K4NbO12Ta3 [R-3m, #166] was studied in HSE06 hybrid DFT, where its computed least direct gap equals 5.10 eV.
wurtzite magnesium sulfide [P63mc, #186] was studied in HSE06 hybrid DFT, where its computed least direct gap equals 4.53 eV and its density equals 2.06 g/cm³. In the lab, MgS (NaCl type, Fm-3m) shows a density of 2.66 g/cm³.
KNb3O10Ra2 [P1, #1] was studied in HSE06 hybrid DFT, where its computed least direct gap equals 3.94 eV, its computed band gap with spin-orbit coupling equals 3.34 eV, its density equals 6.48 g/cm³ and its energy above competing phases equals 16 meV/atom.
Within HSE06 hybrid DFT, SrCa2F6 [Immm] is found to have a computed least direct gap of 9.44 eV.
Within r²SCANh, CuKSe [P63/mmc, #194] is found to have a computed least direct gap of 1.26 eV, a density of 4.18 g/cm³ and an energy above competing phases of -12 meV/atom.
Within r2SCAN meta-GGA, CdMnS2 [P3m1] is found to have a computed least direct gap of 1.90 eV.
Within r²SCANh, Sr3GeH2 [Cmcm] is found to have a computed least direct gap of 0.99 eV, a density of 3.67 g/cm³ and an energy above competing phases of 49 meV/atom.
CsCl-type TlI [Pm-3m] was studied in HSE06+D3, where its computed least direct gap equals 2.48 eV, its density equals 7.76 g/cm³ and its energy above competing phases equals 8 meV/atom. Measurements on it find a density of 7.45 g/cm³ (cubic, calculated from crystal structure). Measurements on TlI (Cmcm) find a band gap of 2.8 eV.
Within r²SCAN+rVV10, (H3O)Br·H2O [Cm, #8] is found to have a computed least direct gap of 4.38 eV.
Within HSE06 hybrid DFT, lutetium oxyselenide [P63/mmc, #194] is found to have a computed least direct gap of 2.98 eV.
Within r²SCAN+rVV10, Y3AgRh2Te4 [I-42d] is found to have a computed least direct gap of 1.15 eV.
Within HSE06 hybrid DFT, chalcopyrite BCuS2 is found to have a computed least direct gap of 2.77 eV. Measurements on it find an optical gap of 3.61 eV (at an unstated temperature, by diffuse reflectance, on a powder).